Simulation summary

[r2SCAN] Y2Fe2Pd (I4/mmm, no. 139): density ρ = 6.54 g/cm³, signed distance to the hull of all other phases (positive above) = 274 meV per atom, cohesive energy (E_coh) = 4.44 eV/atom, electronic density of states at the Fermi level N(E_F) = 0.53 per eV per atom
[r2SCAN+rVV10] α-As: average volume per atom = 22 Å³/atom [measured: volume = 21.53 Å³/atom (diffraction)]
[r2SCAN] V3CoNi2Si3 (Pnma, no. 62), (121)-oriented surface: γ_surf = 2.4 J/m2
[r2SCAN] CaFe3Sn4 (Fmmm, no. 69) (remark: the magnetic order is undecided): net spin moment = 0.9 μB per atom
[PBEsol] MnFe4N5 (I-4m2, no. 119): shear modulus G = 62 GPa, Young's modulus = 174 GPa
[r2SCAN] V6RuTl (Pm-3, no. 200), (210)-oriented surface: work function Φ = 4.3 eV
[r2SCAN+U] CoMnO2(BO3) (P2_1/c, no. 14): density ρ = 5.04 g/cm³, signed distance to the hull of all other phases (positive above) = 54 meV per atom
[a test of r2SCAN's magnetic order (no splitting calculated)] monoclinic Gd2Mo3O12 (remark: not an altermagnet, but too close in energy to one to be ranked): mean AM spin splitting at the HSE06 level = 0.000 eV
[HSE06] GeReO4 (P2_1/c, no. 14): average volume per atom = 10 Å³/atom
[r2SCAN+U] SrV2O4 (I4_1/amd, no. 141): energy gain of the most stable altermagnetic configuration over the lowest non-altermagnetic one = -13.9 meV per magnetic atom
[r2SCAN] W2FeSn (P-4m2, no. 115): enthalpy of formation = 0.1 eV/atom
[r2SCAN] BiScO4 (P2/c): average volume per atom = 13 Å³/atom